* Rb2MnF4 (I4/mmm, no. 139): r²SCAN+U formation energy from the elements -3.01 eV atom⁻¹
* 2H-AlN: G0W0@r²SCAN calculated E_g^QP (G₀W₀) 6.37 eV; vs observed: band gap 6.0 eV (direct)
* Cu2HfGa (P63/mmc, no. 194): DFT (r2SCAN) mean atomic volume 14.8 Å³ per atom
* OsSbSe (P21/c, no. 14): DFT (r2SCAN) formation energy from the elements -0.24 eV atom⁻¹
* Mg5NbRh6 (P-3m1, no. 164), (01-14) facet: DFT (r2SCAN) surface energy γ 1.87 J m-2
* Tl4GeS4 (Cc, no. 9), neutral S monovacancy, S-rich chemical potentials: DFT (r2SCAN) E_form 1.66 eV
* Ta3WMoAs4 (Cm, no. 8): DFT (r2SCAN) formation energy from the elements -0.45 eV atom⁻¹
* Ce2O2Se (P-3m1): DFT (r2SCAN) calculated E_gap 0.52 eV
* NaMo3Se3 (P63/m): r²SCAN+rVV10 magnetization M 0.00 μB per atom
* La5V3O7S6 (Pmmn, no. 59): hybrid DFT (HSE06) calculated E_gap 0.34 eV
* CrTe5 (P2/m), (100) surface: r²SCAN+rVV10 E_vac − E_F 5.25 eV
* AgScP2Se6 (P-31c, no. 163): hybrid DFT (HSE06) calculated E_gap 2.43 eV
* ScHO (R-3m, no. 166): vdW-DF3-opt2 ρ 3.43 g/cc, energy relative to the most stable decomposition products 51 meV atom⁻¹
* Zr2S3 (C2/m, no. 12), (10-1) facet: DFT (r2SCAN) energy of hydrogen adsorption with the regularized-restored SCAN (r²SCAN) functional 0.43 eV, ΔE_ads(OH) at the r²SCAN level -1.033 eV, difference in adsorption energy (H minus OH) at the r2SCAN level 1.46 eV
* Sm2FeIr3 (R-3m): DFT (r2SCAN) mean atomic volume 18.0 Å³ per atom
* WSi15C16 (I-43m, no. 217): DFT (r2SCAN) calculated E_gap 0.09 eV
* Nb4AlC3 (P63/mmc): r²SCAN+rVV10 mean atomic volume 12.9 Å³ per atom
* TiHg (P4/mmm, no. 123): DFT (r2SCAN) maximum atomic magnetic moment μ_max 1.00 Bohr magnetons, magnetisation μ_0M 0.00 T, absolute DOS spin polarization at E_F 0.00 %, energy advantage of parallel spin alignment over the best alternative arrangement -6 meV per magnetic atom
* CuHf4N3 (R-3m, no. 166): DFT (r2SCAN) ρ 12.91 g/cc, energy relative to the most stable decomposition products 85 meV atom⁻¹, atomization energy per atom 6.88 eV atom⁻¹, density of states at the Fermi level 0.25 per eV per atom
* La3SnO2 (I4/mmm, no. 139), (105) facet: DFT (r2SCAN) surface energy γ 0.84 J m-2
* RbCeTe2 (R-3m, no. 166): DFT-PBEsol mean atomic volume 38.5 Å³ per atom; vs observed: volume 39.57 Å³/atom (diffraction)
* GdSiB (P-6m2, no. 187): r²SCAN+rVV10 ρ 7.09 g/cc, energy relative to the most stable decomposition products 25 meV atom⁻¹, atomization energy per atom 5.85 eV atom⁻¹, density of states at the Fermi level 0.19 per eV per atom
* ZnBe2Te3 (Cc): hybrid DFT (HSE06) calculated E_gap 2.78 eV
* Ruddlesden–Popper SrNd2Al2O7: hybrid DFT (HSE06) ρ 6.45 g/cc, energy relative to the most stable decomposition products -10 meV atom⁻¹
* Hf6Cu7Zn16 (Fm-3m): r²SCAN+rVV10 ρ 10.16 g/cc, energy relative to the most stable decomposition products -19 meV atom⁻¹, atomization energy per atom 3.55 eV atom⁻¹, density of states at the Fermi level 0.45 per eV per atom
* Y3Au3Bi4 (I-43d): the study of doping limits (r²SCAN, against HSE06's band edges) CBM energy minus n-type Fermi-level pinning energy -0.13 eV, p-type Fermi-level pinning energy above the valence-band maximum -0.14 eV
* AgCuCdSiSe4 (Pc, no. 7): DFT (r2SCAN) magnetization M 0.00 μB per atom
* Sb2TeS2 (R3m, no. 160): optB86b-vdW formation energy from the elements -0.23 eV atom⁻¹
* MgAl2SiN4 (I-42m): DFT (r2SCAN) modulus of rigidity 120 GPa, modulus of elasticity 301 GPa
* FeB2 (Pnma, no. 62): DFT (r2SCAN) formation energy from the elements -0.14 eV atom⁻¹
* orthorhombic CrVO4: the spin-polarised Bethe-Salpeter equation (on G0W0's levels from HSE06) lowest crystal-field (d-d) exciton energy calculated with the BSE 1.96 eV
* Fe3Co4Al (P4/mmm), (112) surface: DFT (r2SCAN) E_vac − E_F 4.86 eV